Computed values

Q: What does LAK give for OsP<sub>4</sub> [C222<sub>1</sub>, #20]?
A: The hole mass (harmonic mean over directions) is 0.408 m_e.

Task: estimate the PBEsol result for KN<sub>3</sub> [R-3m, #166].
Answer: elastic constant C13 16.76 GPa, elastic constant C33 52.13 GPa, elastic constant C44 2.35 GPa, Poisson's ratio (Hill average) 0.390, longitudinal speed of sound in a polycrystal 3.805 km/s and transverse speed of sound in a polycrystal 1.615 km/s

Q: What does r²SCAN give for CoNiGeSi3 [R3m] (+1.6% uniaxial strain along [0001], other dimensions held)?
A: The lowest optical phonon at the zone centre (negative if imaginary) is 106.0 cm⁻¹.

Q: What does PBEsol give for LiPbCl3 [Pm]?
A: The elastic Debye temperature is 135.1 K and the hole mass (harmonic mean over directions) is 2.798 m_e.

Task: estimate the PBEsol+DMFT result for Ir2RhCo2 [Cmcm].
Answer: largest lasting moment of a d shell in the paramagnet 0.561 μB, largest instantaneous moment of a d shell 1.580 μB and mass enhancement of the quasiparticles 1.577

Q: What does HSE06 give for HfAsBi [P4/nmm, #129]?
A: The density of states within about 0.2 eV of the Fermi level is 0.117 states/eV per atom.

Q: What does MACE-MPA-0 (machine-learned potential) give for MoAs<sub>2</sub> [C2/m, #12] (+1.5% uniaxial deformation along [001])?
A: The volume is 17.3 Å³ per atom.
In experiments on unstrained MoAs2 (C2), the volume is 16.77 Å³/atom (diffraction).

Q: What does r²SCAN give for Ni<sub>7</sub>Ge [Fm-3m, #225] ((001) plane strained biaxially by +1.2%)?
A: The lowest optical phonon at the zone centre (negative if imaginary) is 121.7 cm⁻¹.

Task: estimate the PET-OMAD-S (machine-learned potential) result for Cs<sub>2</sub>CaTe<sub>2</sub> [Ibam, #72].
Answer: lowest optical phonon at the zone centre (negative if imaginary) 30.33 cm⁻¹

Task: estimate the BEEF-vdW result for Ca2MgNi2 [Immm] (remark: without LO-TO splitting).
Answer: highest zone-center phonon 244 cm⁻¹

Task: estimate the LC-ωPBE result for monoclinic CoAs<sub>2</sub>.
Answer: calculated band gap 3.88 eV
In the lab, CoAs2 (P21/c) shows a band gap of 0.35 eV (thermal gap, approximate).

Task: estimate the PBE0 result for hexagonal Rb2AgCuTe2 [P-6m2] (lattice fixed to that of K2AgCuTe2).
Answer: calculated band gap 2.18 eV